* AgBiCr$_{2}$O$_{8}$ in #82: PBEsol+U cell volume per atom 12.4 Å^3/atom [lab value: volume = 12.94 Å³/atom (diffraction)]
* 2H-SiC, (11-20) face, 6.2 Å film, hydrogen-capped: WC IP 5.29 eV
* SnBi$_{4}$Te$_{7}$ in #164, Bi-site Pb (site 2 of 2), 25% Pb: rev-vdW-DF2 calculated widest band gap in the vicinity of the Fermi level 0.227 eV, calculated energy gap between occupied and unoccupied states 0.000 eV
* In4P2AsSb in Pm: LDA cell volume per atom 27.7 Å^3/atom